DFT results

DFT (LDA) predicts that Ge$_{4}$S$_{2}$SeTe in Cm, #8 has a volume per atom of 21 Å3/atom.
BEEF-vdW predicts that AuInO$_{2}$ in R-3m, #166 has a volume per atom of 16 Å3/atom.
DFT-HSE06 predicts that monoclinic Cs2Na3LiBiAs in Pm has a volume per atom of 36 Å3/atom.
DFT (LDA) predicts that Hf$_{2}$PdSi$_{2}$ in Immm, #71 has a volume per atom of 16 Å3/atom.
DFT-HSE06 predicts that Co$_{6}$HfSc$_{4}$Ta in I4/mmm, #139 has a volume per atom of 16 Å3/atom.
AM05 predicts that Cs2Au2ZrS3Se in P1 has a volume per atom of 29 Å3/atom.
DFT (LDA) gives As$_{4}$Ba$_{3}$P$_{2}$Sr$_{3}$ in P-62m, #189 a volume per atom of 31 Å3/atom.
PET-OMat-S (machine-learned potential) gives Na$_{2}$S$_{3}$SeTa$_{2}$ in P3m1, #156 a volume per atom of 19 Å3/atom.
PET-OMat-S (machine-learned potential) gives SbZn in P-1, #2 a volume per atom of 27 Å3/atom. In the lab, SbZn (Pbca) shows a volume of 24.41 Å³/atom (diffraction).
DFT (LDA) predicts that Be$_{3}$HgS$_{2}$Se$_{2}$ in Pmm2, #25 has a volume per atom of 18 Å3/atom.
r²SCAN+SOC gives W3ZnCd2Al6 in Fmmm a volume per atom of 16 Å3/atom.
DFT-r2SCAN gives cristobalite-type NOP in I2$_{1}$2$_{1}$2$_{1}$, #24 (-1% biaxial strain in the (010) plane) a volume per atom of 12 Å3/atom.